Ba4Ge3S9Cl2 (P63): calculated and measured properties

### Lattice constant a
| source | value | notes |
|---|---|---|
| DFT-PBEsol | 9.737 Å | calculated |
| RPBE | 10.23 Å | calculated |
| DFT-PBE | 9.988 Å | calculated |
| B3LYP | 10.16 Å | calculated |
| HSE06+D3 | 9.679 Å | calculated |
| DFT (LDA) | 9.577 Å | calculated |
| DFT-r2SCAN | 9.894 Å | calculated |
| PBE0 | 9.925 Å | calculated |
| DFT-HSE06 | 9.901 Å | calculated |
| LAK | 9.973 Å | calculated |
| r2SCAN+D3 | 9.8 Å | calculated |
| BLYP | 10.27 Å | calculated |
| BEEF-vdW | 10.05 Å | calculated |
| optB86b-vdW | 9.773 Å | calculated |
| experiment | 9.82 Å | 293 K, diffraction |

### Volume
| source | value | notes |
|---|---|---|
| rVV10 | 28.34 Å³/atom | calculated |
| DFT-PBE | 29.34 Å³/atom | calculated |
| MS2 | 28.54 Å³/atom | calculated |
| r2SCAN+D4 | 28.09 Å³/atom | calculated |
| SCAN | 28.42 Å³/atom | calculated |
| DFT-r2SCAN | 28.65 Å³/atom | calculated |
| DFT (LDA) | 26.08 Å³/atom | calculated |
| r2SCANh | 28.57 Å³/atom | calculated |
| optB88-vdW | 28.11 Å³/atom | calculated |
| B3LYP | 30.68 Å³/atom | calculated |
| PBE0 | 28.86 Å³/atom | calculated |
| DFT-PBEsol | 27.33 Å³/atom | calculated |
| vdW-DF3-opt2 | 27.51 Å³/atom | calculated |
| DFT-HSE06 | 28.76 Å³/atom | calculated |
| experiment | 27.96 Å³/atom | 293 K, diffraction |

### Band gap
| source | value | notes |
|---|---|---|
| PBEsol-1/2, on the r2SCAN+rVV10 structure | 3.29 eV | calculated |
| DFT-PBEsol | 2.49 eV | calculated |
| DFT-HSE06 | 3.84 eV | calculated |
| r2SCAN0 | 4.88 eV | calculated |
| HLE17, on the r2SCAN+rVV10 structure | 2.99 eV | calculated |
| DFT (LDA) | 2.42 eV | calculated |
| PBE0 | 4.56 eV | calculated |
| GLLB-SC, on the r2SCAN+rVV10 structure | 4.55 eV | calculated |
| SCAN | 2.96 eV | calculated |
| HSE06, on the r2SCAN+rVV10 structure | 3.78 eV | calculated |
| B3LYP | 3.95 eV | calculated |
| DFT-r2SCAN | 3.06 eV | calculated |
| DFT-PBE | 2.51 eV | calculated |
| revPBE+D3 | 2.58 eV | calculated |
| experiment | 2.91 eV | hexagonal |

### Lattice constant c
| source | value | notes |
|---|---|---|
| HSE06+D3 | 11.92 Å | calculated |
| DFT-PBE | 12.22 Å | calculated |
| PBE0 | 12.18 Å | calculated |
| MS2 | 12.16 Å | calculated |
| DFT (LDA) | 11.82 Å | calculated |
| DFT-PBEsol | 11.98 Å | calculated |
| vdW-DF3-opt2 | 12.01 Å | calculated |
| DFT-r2SCAN | 12.16 Å | calculated |
| vdW-DF2 | 12.36 Å | calculated |
| BEEF-vdW | 12.27 Å | calculated |
| HSEsol | 12.01 Å | calculated |
| DFT-HSE06 | 12.18 Å | calculated |
| optB88-vdW | 12.08 Å | calculated |
| LAK | 12.25 Å | calculated |
| experiment | 12.054 Å | 293 K, diffraction |